DFT results

Task: estimate the DFT (PBEsol) result for CsPPbS4 in #19.
Answer: E_f -0.73 eV/atom

Task: estimate the r²SCAN+rVV10 result for BaF4Pb in #129.
Answer: magnetic moment 0.00 μB per atom

Q: What does r²SCAN+U give for GaNi2O4 in #227?
A: The magnetic moment is 0.43 μB per atom.

Task: estimate the r2SCAN meta-GGA result for Mn2P2Zr in #139.
Answer: crystallographic density D_x 6.41 g/cm^3, formation energy with respect to competing phases 171 meV per atom, energy of cohesion 4.57 eV/atom and DOS at E_F 0.42 per eV per atom

Q: What does PBEsol+DMFT at 600 K, paramagnetic give for Br6LiMnRu in #149?
A: The largest long-lived local moment along one axis in paramagnetic DMFT is 4.8 μB and the E_g (DMFT, paramagnetic) is 0.6 eV.

Q: What does r²SCAN+U+rVV10 give for CsF4Mn in #55 (remark: the magnetic order is undecided)?
A: The maximum on-site magnetic moment is 3.29 μB, the μ_0M_s is 0.48 T and the min(E_non-FM) − E_FM is 0.0 meV per magnetic atom.
As measured, CsF4Mn (P4/n) has an ordered moment of 4 μB (for Mn, 2.2 K, neutron powder diffraction).

Task: estimate the r²SCAN+rVV10 result for BaSr3SbI5 in P2/m.
Answer: first-step mass loss due to I release 21.9 %

Task: estimate the r2SCAN meta-GGA result for ε-FeSi.
Answer: V/N 10.9 Å³/atom

Q: What does r2SCAN meta-GGA give for P2PmRu2 in #139?
A: The V/N is 16.2 Å³/atom.

Task: estimate the PBE0 result for BF4Li in #141.
Answer: magnetic moment 0.00 μB per atom

Q: What does r2SCAN meta-GGA give for H3O5V2 in #12?
A: The E_f is -1.91 eV/atom.

Task: estimate the HSE06 hybrid DFT result for As2BeSr in #44.
Answer: computed E_g (direct) 0.63 eV

Q: What does r²SCAN+U give for CoCs2NiO4 in #36?
A: The E_f is -1.31 eV/atom.

Task: estimate the r²SCAN+rVV10 result for F3OOs in #87.
Answer: maximum on-site magnetic moment 0.87 μB, μ_0M_s 0.00 T and min(E_non-FM) − E_FM -43.9 meV per magnetic atom

Q: What does r²SCANh give for BPS4 in #118?
A: The computed VBM–CBM gap is 3.24 eV.
In experiments on BPS4 (alloy, Ibam), the band gap is 3.3 eV (UV-vis-NIR spectroscopy).

Task: estimate the GW (G0W0@r²SCAN) result for CdS2O7 in P-1 (start: r²SCAN).
Answer: computed VBM–CBM gap 8.12 eV

Q: What does HSE06 hybrid DFT give for Ag2KPS4 in #121?
A: The computed E_g (direct) is 2.64 eV.

Task: estimate the r2SCAN meta-GGA result for HORb in #87.
Answer: E_f -1.38 eV/atom
Measurements on HORb (P21/m) find a formation enthalpy of -418 kJ/mol (298.15 K).

Task: estimate the r2SCAN meta-GGA result for MoO3 in I4/m (no spin).
Answer: crystallographic density D_x 4.51 g/cm^3 and energy of cohesion 5.55 eV/atom
Measurements on MoO3 (molybdite, Pnma) find a density of 4.72 g/cm³ (calculated from X-ray cell). Measurements on MoO3 (rhombic, Pnma) find a cohesive energy of 5.5367 eV per atom (0 K).

Task: estimate the r²SCAN+rVV10 result for O9Sr2V3 in #4.
Answer: maximum on-site magnetic moment 0.69 μB, μ_0M_s 0.00 T and min(E_non-FM) − E_FM -1 meV per magnetic atom

Q: What does DD-r²SCANH with spin-orbit coupling give for Lu2O6Te in #136?
A: The computed VBM–CBM gap is 5.95 eV.

Q: What does r²SCAN+U give for CrGeO4 in #88 (remark: the magnetic order is undecided)?
A: The magnetic moment is 0.33 μB per atom.

Q: What does DFT (PBE) give for ErRuSn in #62?
A: The crystallographic density D_x is 10.03 g/cm^3 and the DOS at E_F is 0.76 per eV per atom.

Q: What does r2SCAN meta-GGA give for Al2Ba2Fe2H13 in #1?
A: The E_f is -0.32 eV/atom.

Task: estimate the r²SCAN+rVV10 result for Ag2NaS4Sb in #23.
Answer: magnetic moment 0.00 μB per atom

Task: estimate the r2SCAN meta-GGA result for Na3VO4 in I-43m.
Answer: E_f -2.26 eV/atom
Measurements on Na3VO4 (phase not stated) find a formation enthalpy of -420 kcal/mol (298 K).

Q: What does r²SCAN+rVV10 give for MgMn4Se5 in P63/mmc?
A: The E_f is -1.03 eV/atom.

Task: estimate the r2SCAN meta-GGA result for Cl3Ti in #12.
Answer: dominant hopping parameter t for the frontier d bands 0.262 eV, spread of the on-site energies of the frontier d orbitals 0.11 eV, bandwidth W of the frontier d manifold 0.92 eV and dimensionality of the strong-hopping network 2

Q: What does r²SCAN+rVV10 give for Co3Cs2S4 in #72?
A: The maximum on-site magnetic moment is 2.24 μB, the μ_0M_s is 0.00 T and the min(E_non-FM) − E_FM is -156 meV per magnetic atom.

Q: What does the Bethe-Salpeter equation (on r²SCAN's bands) give for Ba3F4O2 in #12 (gap: HSE06)?
A: The Bethe-Salpeter binding energy E_b of the first singlet exciton is 2.007 eV, the energy of the first bright exciton relative to the lowest singlet exciton is 1288 meV, the total oscillator strength of the first bright excitonic transition is 0.11 per nm³, the polarization-maximized oscillator strength of the lowest bright excitonic transition is 0.3 per nm³ and the exciton singlet–triplet splitting is 1033.3 meV.

Q: What does r²SCAN+rVV10 give for Ba2ZnP2 in Ibam?
A: The crystallographic density D_x is 4.73 g/cm^3, the formation energy with respect to competing phases is -46 meV per atom and the energy of cohesion is 3.76 eV/atom.

Q: What does HSE06 hybrid DFT give for FFrI in #14?
A: The computed VBM–CBM gap is 3.06 eV.